Benchmark for LiEu4B3N6 (Im-3m)

### Density
| source | value | notes |
|---|---|---|
| lab | 5.93 g/cm³ | cubic, X-ray density |
| r2SCAN | 6.18 g/cm³ | calculated |
| PBE | 6.16 g/cm³ | calculated |

### Lattice constant a
| source | value | notes |
|---|---|---|
| lab | 7.425 Å | X-ray diffraction |
| lab | 7.425 Å | cubic |
| PBE+U | 7.443 Å | calculated |

### Volume
| source | value | notes |
|---|---|---|
| lab | 14.62 Å³/atom | diffraction |
| r2SCAN | 14.02 Å³/atom | calculated |
| PBE | 14.07 Å³/atom | calculated |
| PBE+U | 14.73 Å³/atom | calculated |